First-principles data

Task: estimate the hybrid DFT (HSE06) result for NbLiO₃ (P6₃, No. 173).
Answer: average volume per atom 9.9 Å³/atom
Experimentally, NbLiO3 (R3c) has a volume of 10.55 Å³/atom (diffraction).